sample of SnS grown at 350 °C (anion share 1) with 10^19.46 Na and 10^19.4 Pb dopant atoms per cubic centimeter | r2SCAN | log10 p (cm^-3) 19.72 | acceptor transition level relative to the VBM 0.00141 eV | log10 dopant solubility [cm^-3] 20.21 | chemical potential excess over saturation -0.195 eV
BaMg2Pt2 (space group I4/mmm) | r2SCAN | theoretical energy band gap 0.00 eV
CaIn (space group Pm-3m), (2 2 1) surface plane | r2SCAN (remark: perhaps lowered by a distortion) | surface energy per unit area 0.76 J m-2
TaRhSb (space group Pnma) | PBEsol | volume per atom 17.2 Å³/atom
Ba2Zn (space group I4/mmm), (1 1 0) surface plane | RPBE | RPBE activation energy for NH3 dissociation from the gas phase 0.72 eV | DFT-RPBE NH3 dissociation barrier relative to the adsorbed molecule 1.12 eV | DFT-RPBE transition state energy for dissociative chemisorption of NH3 0.72 eV | RPBE molecular adsorption energy of NH3 -0.39 eV | E_ads(dissociated NH3, adjacent fragments, RPBE) -0.70 eV
CsNi2S2 (space group I4/mmm) | PBE | volume per atom 20.9 Å³/atom
Li2CaO2 (space group P-3m1) | r2SCAN | ρ 2.74 g/cm^3 | crystal binding energy relative to isolated atoms 4.63 eV per atom
Ag2Au3S5 (space group C2/m) | r2SCAN | net magnetic moment μ 0.00 μB/atom
Pd8Ag2CAs (space group P4/mmm) | r2SCAN | heat of formation -0.11 eV per atom
RuSn (space group P6/mmm) | r2SCAN | heat of formation -0.01 eV per atom
SrPtF6 (space group R-3) | an optimally tuned hybrid with spin-orbit coupling | theoretical energy band gap 7.67 eV
AcZrN2 (space group P4/nmm) | r2SCAN | heat of formation -1.54 eV per atom
LaCu2Sn2 (space group P4/nmm) | r2SCAN | ρ 7.79 g/cm^3 | formation energy ΔE_cp relative to the most competing phases -23 meV/atom | crystal binding energy relative to isolated atoms 4.13 eV per atom | D(E_F) 0.39 per eV per atom
Si: silicon with 1 B and 1 H added, and 3 Si removed, structure 1c6942 | PBEsol | energy relative to the starting structure -1.05 eV
thorium orthosilicate (ThSiO4) (space group I41/amd) | r2SCAN | volume per atom 13.5 Å³/atom [expt.: volume 13.43 Å³/atom (diffraction)]
CsPd2Pb2 (space group I4/mmm) | r2SCAN | heat of formation -0.28 eV per atom